DFT results

| Compound | Symmetry | System | Theory | Remark | Result | measured |
|---|---|---|---|---|---|---|
| trigonal In2Al6Sb5As3 | P3m1 | biaxial ε∥ = -0.5%, (0001) plane | r²SCAN | - | a 4.275 angstrom; lattice parameter c 28.42 angstrom; density 4.522 g/cm^3; mean nearest-neighbour distance 2.591 angstrom; shortest As–neighbor distance in the first coordination shell 2.460 angstrom; largest As–ligand distance in the first coordination shell 2.660 angstrom | - |
| monoclinic Y2Si2O7 | P2_1/m | - | MACE-MPA-0 (machine-learned potential) | - | average volume per atom 13 A^3/atom | volume 12.79 Å³/atom (diffraction) |
| TaNbNi | Fmmm | - | HSE06 | without LO-TO splitting | highest phonon wavenumber at q = 0 (without LO–TO splitting) 344 cm-1 | - |
| orthorhombic chromium boride CrB2 | Cmmm | UUDD spin arrangement | PBEsol | - | average volume per atom 7 A^3/atom | CrB2 (P6/mmm): volume 7.82 Å³/atom (diffraction) |
| rhombohedral titanium vanadium chromium carbide TiV2CrC4 | R3m | biaxial ε∥ = +1.5%, (0001) plane | PBEsol | - | average volume per atom 9 A^3/atom | - |
| Be2Cd3Se4Te | Imm2 | - | PBEsol | - | average volume per atom 24 A^3/atom | - |
| Ga2Al4P5As | P3m1 | - | PBEsol | - | hole conductivity effective mass (directional harmonic mean) 0.343 m0; G_VRH 46.76 GPa; Young's modulus E in the Hill approximation 118.2 GPa; second-order elastic constant C11 154.9 GPa; second-order elastic constant C12 52.68 GPa | - |
| tetragonal cadmium lead sulfide CdPb4S5 | I4/mmm | - | LDA | - | effective mass of electrons 0.23 m0 | - |
| monoclinic iron manganese oxide FeMnO3 | P2_1/m | - | MGGAC | - | highest spin magnetic moment among all atomic sites 3.815 Bohr magnetons | - |
| Ru4PtNi | Cm | Cm order with 50% unlike pairs | MACE-MPA-0 (machine-learned potential) | - | transverse elastic wave velocity in the polycrystal 3.304 km/s; elastic-constant Debye temperature TD 459.3 K | - |
| Cs2TeI6 | Fm-3m | - | r²SCAN | - | isotropic Poisson ratio (VRH) 0.271; polycrystalline longitudinal elastic wave velocity vl 1.981 km/s; transverse elastic wave velocity in the polycrystal 1.110 km/s; elastic-constant Debye temperature TD 102.1 K | - |
| cubic barium boride BaB6 | Pm-3m | - | r²SCAN | - | average volume per atom 11 A^3/atom | volume 11.11 Å³/atom (diffraction) |
| L12 PtNi3 | Pm-3m | +2% biaxial strain in the (111) plane, other dimensions held | WC | - | orbital contribution to the magnetic moment of the most magnetic element 0.025 Bohr magnetons | - |
| MoAg4 | I4/mmm | on the lattice of MoPt4 | PBEsol | - | calculated band-gap energy 0.0 eV | - |
| Mg3Be2Se4Te | R3m | - | PET-OMat-S (machine-learned potential) | without LO-TO splitting | highest phonon wavenumber at q = 0 (without LO–TO splitting) 529 cm-1 | - |
| tetragonal RhAg3Cu4 intermetallic | I4/mmm | - | r²SCAN | without LO-TO splitting | highest phonon wavenumber at q = 0 (without LO–TO splitting) 217 cm-1 | - |